| Formula | Symmetry | Case | measured | Method | Remark | Result |
|---|---|---|---|---|---|---|
| scandium tantalum vanadium oxide Sc6TaVO2 | Fm-3m | - | - | SevenNet-0 (machine-learned potential) | without LO-TO splitting | highest zone-center phonon 441 cm-1 |
| SrLiSF | P4/nmm | - | - | GGA-PBEsol | - | volume 17.0 Å³/atom |
| SrRu2GeAs | I4mm | +1% biaxial strain in the (001) plane | - | r²SCAN | - | lowest optical phonon at the zone centre (negative if imaginary) 114.2 cm⁻¹ |
| calcium cadmium oxide Ca3CdO4 | Pmmm | - | - | HSE | - | calculated smallest direct gap 4.235 eV |
| Ti-Nb-V-Co compound Ti8NbVCo2 | I4/mmm | - | - | HSEsol+SOC | - | calculated band gap 0.00 eV |
| Ru-Al compound Ru5Al2 | R-3m | - | - | SevenNet-0 (machine-learned potential) | - | elastic constant C11 204.6 GPa; elastic constant C12 272.5 GPa; elastic constant C13 154.5 GPa; elastic constant C33 194.4 GPa; elastic constant C44 18.26 GPa |
| Zr4GaSiC2 | P-6m2 | - | - | r²SCAN | - | calculated band gap 0.00 eV |
| Al6P5As | P3m1 | - | - | GGA-PBEsol | - | electron effective mass 0.32 m_e |
| cadmium tin oxide CdSn3O4 | Amm2 | +1% biaxial strain in the (001) plane | - | r²SCAN+rVV10 | - | density of states within about 0.2 eV of the Fermi level 0.032 states/eV per atom |
| low-pressure Mg3BN3 | - | - | - | HSE | - | calculated band gap 2.60 eV |
| CdHg2ZnTe2S2 | Cm | - | - | r²SCAN | - | volume 28.6 Å³/atom |
| ordered Mg0.25Zn0.75Se | Pm | on the lattice of MgZn3S4 | - | DSH | - | calculated band gap 4.00 eV |
| VB2 | R-3m | - | - | r²SCAN | - | lowest optical phonon at the zone centre (negative if imaginary) 284.8 cm⁻¹ |
| TlCdFBr2 | P2_1/m | -1% biaxial strain in the (001) plane | - | rVV10 | without LO-TO splitting | highest zone-center phonon 319 cm-1 |
| LiCuInAlTe2S2 | P1 | - | - | GGA-PBEsol | doubtful | static dielectric constant 10.8 |
| TaNbCN | Imm2 | - | - | GGA-PBEsol | - | volume 10.9 Å³/atom |
| B19 MoIr | Pmma | -1% uniaxial strain along [001] | - | GGA-PBEsol | - | density of states within about 0.2 eV of the Fermi level 0.660 states/eV per atom; mean Fermi velocity 5.837 10⁵ m/s; energy relative to the unstrained cell 2.457 meV/atom; uniaxial stress, positive in tension -5.318 GPa |
| L12 VPt3 | - | -1% uniaxial strain along [111] | - | r²SCAN | - | lowest optical phonon at the zone centre (negative if imaginary) 114.0 cm⁻¹ |
| titanium selenide TiSe2 | Pbcn | - | TiSe2 (P-3c1): band gap 0.15 eV (film, 1 layer, 10 K, ARPES) | vdW-DF-C09 | doubtful: the gap is so narrow that the bands may be crossed or inverted | calculated smallest direct gap 0.149 eV |
| L12 VPd3 | - | +0.75% uniaxial strain along [111] | unstrained VPd3 (I4/mmm): volume 14.34 Å³/atom (diffraction) | MEAM (force field) | not the ground state | volume 14.5 Å³/atom |
| barium oxide Ba4O3 | P-43m | - | - | MACE-MPA-0+D3(BJ) (machine-learned potential) | - | volume 31.7 Å³/atom |
| beta-Ga2O3 | C2/m | - | thermal conductivity 21 W/(m K) (β) | r²SCAN | - | mean lattice thermal conductivity at 300 K 18.35 W/(m K); mean lattice thermal conductivity at 300 K with a single isotope of each element 18.54 W/(m K) |
| AcRhH6 | R-3m | - | - | TASK | - | electron effective mass 0.50 m_e |
| InGaSe2I2 | Cm | -1.5% biaxial strain in the (010) plane | - | LDA | - | volume 30.4 Å³/atom |